DFT results

At the DFT (PBE) level, Mg2ZrTiS6 [No. 146] shows an a of 6.356 Å, a c-axis lattice parameter of 17.47 Å, a mass density of 3.098 g cm⁻³, an average distance from each atom to its closest neighbor of 2.477 Å, a d_min(Ti–first shell) of 2.401 Å and a maximum first-shell Ti–neighbour separation r_max of 2.514 Å. At the vdW-DF-cx level, LaIr3 [No. 166] (at 16 GPa) shows a volume per atom of 17 Å³/atom. According to rev-vdW-DF2, WMo2ReS8 [No. 25] has a formation enthalpy of -0.9 eV/atom. At the DFT (r2SCAN) level, MnGaS2I [No. 10] shows an electron effective mass m* of 0.62 m0. At the DFT (PBEsol) level, RuCo4Cu [No. 12] (+2.4% uniaxial strain along [100]) shows a magnetic moment of 1.1 Bohr magnetons per atom. At the GLLB-SC level, PbSbAsO6 [No. 149] (+2% biaxial strain in the (0001) plane) shows a calculated E_g of 2.9 eV. According to DFT (LDA), CuPt-ordered In2AsSb [R3m] (remark: doubtful) has a density of states N(E) averaged over approximately E_F ± 0.2 eV of 0.030 states/eV per atom. At the revPBE level, InGaO3 [Cm] shows an electron effective mass m* of 0.19 m0. According to hybrid DFT (HSE06), WMoSe2Te2 [No. 156] has a calculated E_g of 1.0 eV. At the DFT (LDA) level, GeSi9 [No. 8] (remark: doubtful: it includes the strain energy of another functional's geometry) shows a formation enthalpy of 0.0 eV/atom. At the PET-OMAD-S (machine-learned potential) level, LuGaYN3 [No. 44] shows a frequency of the lowest Γ-point optical mode (negative values denote imaginary frequencies) of -160.7 cm-1. According to DFT (PBE), Ru2GeSi [P21] (+1.5% uniaxial strain along [010]) has a volume per atom of 14 Å³/atom. According to DFT (PBE), Ag3Cu3Sn2 [No. 160] has an a of 4.594 Å, a c-axis lattice parameter of 22.52 Å, a mass density of 9.099 g cm⁻³ and an average distance from each atom to its closest neighbor of 2.758 Å. At the DFT (LDA) level, K2AgBr3 [No. 164] shows a Θ_D (elastic) of 172.2 K. At the PET-OMat-S (machine-learned potential) level, Pt3Zn3Sn2 [No. 25] (remark: without LO-TO splitting) shows a highest-frequency Γ mode without LO–TO splitting of 224 cm-1. According to DFT (r2SCAN), Co2OS [R-3m] (spins ferromagnetic) (remark: doubtful: it includes the strain energy of another functional's geometry) has a formation enthalpy of -0.4 eV/atom. At the DFT (PBE) level, YLiOTe [No. 156] shows a formation enthalpy of -1.9 eV/atom. According to DFT (r2SCAN), SnSi3O8 [No. 71] (remark: doubtful: it includes the strain energy of another functional's geometry) has a relative energy E_rel (reference: Cmmm ordering) of 10.64 meV/atom. According to DFT (r2SCAN), cubic rubidium hexafluoromanganate(IV) (+1.6% biaxial strain in the (111) plane, other dimensions held) has a largest atomic spin magnetic moment of 2.791 Bohr magnetons. At the DFT (PBEsol) level, Cd2Hg3Se2Te3 [No. 44] (+3% biaxial strain in the (001) plane) shows a maximum first-shell Se–neighbour separation r_max of 2.717 Å and an ε_⊥ (normal to the (001) plane) of -4.457 %. At the DFT (PBEsol) level, B2 YZn shows a bulk modulus B of 67 GPa. Experimentally, it has a bulk modulus of 64.2 GPa (single crystal, from single-crystal elastic constants). At the rVV10 level, Al4TeSeS2 [P3m1] (on the lattice of Ga4TeSeS2) shows an average distance from each atom to its closest neighbor of 2.477 Å and an average distance from the Al site to its 4 nearest neighbors of 2.507 Å. According to DFT (LDA), MnTiO4 [No. 65] (+2.4% biaxial strain in the (100) plane) (remark: doubtful: the gap is so narrow that the bands may be inverted) has an electron effective mass m* of 0.67 m0. According to PBE+D3(BJ), a 2D sheet of Ga6Te3Se2S (+6% uniaxial strain along a shortest lattice vector) has a ΔE vs. the undeformed cell of 20.67 meV/atom and a 2D uniaxial stress σ (positive in tension) of 3.290 N/m.